WC predicts that Pt2Ge in P63/mmc has a density of electronic states g(E) within roughly 0.2 eV on either side of the Fermi level of 0.475 states/eV per atom.
DFT-LDA predicts that K2O in R-3m (remark: doubtful: it relaxed to a cell whose proportions differ from the given one's by over 8%) has a formation enthalpy of -1.24 eV per atom. In experiments on K2O (anti-fluorite, Fm-3m), the formation enthalpy is -86.4 kcal/mol (298 K).
SevenNet-l3i5 (machine-learned potential) predicts that Ba2AgGa2O6 in C2/m (remark: without LO-TO splitting) has a top zone-centre optical mode of 628 1/cm.
HSE06+D3 predicts that Al4Ga4Se7S in P3m1 has a lattice parameter a of 3.725 angstrom, a lattice constant c of 33.00 angstrom, a D_calc of 4.069 g cm⁻³, a mean distance to the closest neighbouring atom of 2.433 angstrom, a distance from selenium to the closest atom in its first coordination shell of 2.433 angstrom and a longest Se–X distance (X = first-shell neighbor) of 2.452 angstrom.
vdW-DF2 predicts that IrLaSbO6 in P312 ((0001) in-plane biaxial strain of -3%) has a density of electronic states g(E) within roughly 0.2 eV on either side of the Fermi level of 0.574 states/eV per atom, a spin polarisation near the Fermi level of -83.36 % and a largest atomic spin magnetic moment of 0.589 Bohr magnetons.
r2SCAN+D3(BJ) gives GaAgSTe in P3m1 a volume per atom of 23.5 Å³ per atom.
TM predicts that tantalum molybdenum nitride (TaMoN2) in Pmma has a density of electronic states g(E) within roughly 0.2 eV on either side of the Fermi level of 0.473 states/eV per atom.
WC gives Cu4Cd2S5Se in P3m1 a density of electronic states g(E) within roughly 0.4 eV on either side of the Fermi level of 0.688 states/eV per atom.
MACE-MPA-0 (machine-learned potential) predicts that zirconium aluminum molybdenum nitride (ZrAlMoN3) in I4mm has a softest optical mode frequency at q = 0 (negative if unstable) of -29.50 1/cm.
TPSSh gives SeO3 in P-42_1c a strong optical absorption onset E_onset at 10 μm⁻¹ of 4.573 eV, an optical reflectance for 589 nm light of 9.902 %, a n(589 nm) of 1.918, an extinction coefficient at 589 nm of 0.000, a n(193 nm) of 1.584 and an extinction coefficient at 193 nm of 0.608.
r2SCAN meta-GGA gives Np in P4/nmm (remark: doubtful) a mean Fermi velocity ⟨v_F⟩ of 2.333 10⁵ m/s.
r2SCAN meta-GGA predicts that FePt2Zn intermetallic in Pmmm (++− spin pattern) has a density of electronic states g(E) within roughly 0.4 eV on either side of the Fermi level of 0.557 states/eV per atom, a spin polarisation near the Fermi level of -4.16 %, a largest atomic spin magnetic moment of 3.482 Bohr magnetons and an energy relative to the FM-initialized state of 120.3 meV per Fe atom.
DFT-LDA gives Ta7Mo intermetallic in R-3m a theoretical E_g of 0.00 eV.
CHGNet 0.3.0 (machine-learned potential) gives Mo3S4 in R-3 (-1.5% uniaxial strain along [1-100]) a volume per atom of 19.9 Å³ per atom. Measurements on unstrained Mo3S4 (R-3) find a volume of 18.99 Å³/atom (diffraction).
HSE06 hybrid DFT gives Pb7SSe4Te2 in R-3m a theoretical E_g of 0.91 eV.
GGA-PBEsol predicts that ScRh intermetallic in P4/mmm has an incompressibility of 154 GPa.